Simulation summary

π-SnSe [P213] / GGA-PBEsol / bulk modulus B0 32 GPa; vs experiment: SnSe (alpha-SnSe, GeS type, orthorhombic Pnma): bulk modulus 31.1 GPa (synchrotron powder XRD in DAC)
tetragonal HfZrNbTe₂ [I4mm] / r²SCAN+rVV10 / bulk modulus B0 57 GPa
orthorhombic CaCuO₂ [Cmmm] / r²SCAN+U / bulk modulus B0 127 GPa; vs experiment: CaCuO2 (P4/mmm): bulk modulus 96 GPa
tetragonal Ni₁₅Zn₄As [P4/mmm] / r²SCAN / bulk modulus B0 196 GPa
BeThO3 [Pm-3m] / r²SCAN / bulk modulus B0 250 GPa
triclinic (NO₂)W₂F₁₃ [P1̄] / r²SCAN+rVV10 / bulk modulus B0 17 GPa
orthorhombic KAuS [Cmcm] / r²SCAN / bulk modulus B0 18 GPa
Li6Ag3Sn [P4/mmm] / r²SCAN / bulk modulus B0 34 GPa
orthorhombic HoPdGa [Pnma] / r²SCAN / bulk modulus B0 107 GPa
monoclinic Nd₃Ni₂Sb₃O₁₄ [C2] / r²SCAN+U / bulk modulus B0 171 GPa
half-Heusler NbCoSn / r²SCAN / bulk modulus B0 169 GPa
cubic KZn₁₃ [Fm3̄c] / r²SCAN / bulk modulus B0 77 GPa
Cu6Cr3RhMo4O24 [R-3] / r²SCAN / bulk modulus B0 224 GPa
orthorhombic LiMg₄MnTi₁₈N₂₄ [Immm] / r²SCAN / bulk modulus B0 257 GPa
cubic Ca₆HfO₈ [Fm3̄m] / r²SCAN / bulk modulus B0 109 GPa
Tl2CuAuGe2Te6 [C2/c] / r²SCAN / bulk modulus B0 17 GPa
orthorhombic gallium monosulfide [Pnnm] / r²SCAN / bulk modulus B0 40 GPa; vs experiment: GaS (P63/mmc): bulk modulus 37 GPa
hexagonal RbKTe₂ [P6̄2m] / r²SCAN+rVV10 / bulk modulus B0 15 GPa
tetragonal TlPb₂Mg₂V₃O₁₂ [I4₁/acd] / r²SCAN+U / bulk modulus B0 98 GPa
monoclinic Ti₂VWC₄ [P2/m] / r²SCAN / bulk modulus B0 308 GPa
rhombohedral Zr₂Co₂GeTe [R3m] / r²SCAN / bulk modulus B0 147 GPa
orthorhombic BiInN₂ [Pnma] / r²SCAN+rVV10 / bulk modulus B0 64 GPa
tetragonal Mn₃P [I4mm] / r²SCAN / bulk modulus B0 89 GPa
PbSn9O20 [P2/m] / r²SCAN+rVV10 / bulk modulus B0 206 GPa